First-principles data

According to PBE, Ca<sub>2</sub>ZrTiO<sub>6</sub> (Pmm2) (remark: doubtful) has a hole eff. mass (directional harmonic avg.) of 1.742 m₀.
According to MACE-MPA-0 (machine-learned potential), Ga<sub>4</sub>PAsSb<sub>2</sub> (Cm) (under biaxial strain of -3% in the (001) plane, other dimensions fixed) has an energy relative to the unstrained structure of 20.64 meV per atom and a mean in-plane normal stress in the tension-positive convention of -4.599 GPa.
As measured, SiC (R3m) has a volume of 10.33 Å³/atom (diffraction). At the LDA level, rock-salt SiC (Fm-3m) shows an average volume per atom of 8 Å^3/atom.
As measured, unstrained TiCo2Al (Fm-3m) has an ordered moment of 0.35 μB (for Co). At the PBEsol level, TiCo<sub>2</sub>Al (P4/mmm) (-1.5% [001] uniaxial strain) shows a density of states within about 0.2 eV of the Fermi energy of 0.674 states/eV per atom, an average v<sub>F</sub> of 2.777 10⁵ m/s, a spin polarisation near the Fermi level of 7.86 %, a largest single-site spin moment (m<sub>max</sub>) of 0.368 Bohr magnetons, an energy relative to the unstrained structure of 1.542 meV per atom and a σ (uniaxial, tension positive) of -2.723 GPa.
According to SevenNet-0+D3(BJ) (machine-learned potential), Cd2ZnTe3 (I-4m2) has an average volume per atom of 32 Å^3/atom.
At the LDA level, Hf<sub>2</sub>RuNiSi<sub>2</sub> (R-3m) (under an applied pressure of 6 GPa) shows a lattice parameter along the a axis of 3.874 angstrom, a cell length c of 22.18 angstrom, a theoretical density of 9.898 g/cc, a mean nearest-neighbour (NN) spacing of 2.452 angstrom, a distance from nickel to the closest atom in its first coordination shell of 2.380 angstrom and a d<sub>max</sub> from Ni to its first coordination shell of 2.523 angstrom.
According to PBE, SnGe<sub>3</sub>Si<sub>2</sub>N<sub>8</sub> (Pm) has a hole eff. mass (directional harmonic avg.) of 1.719 m₀.
At the MACE-MPA-0 (machine-learned potential) level, Ta2Al3C4 (P63/mmc) shows an average volume per atom of 11 Å^3/atom.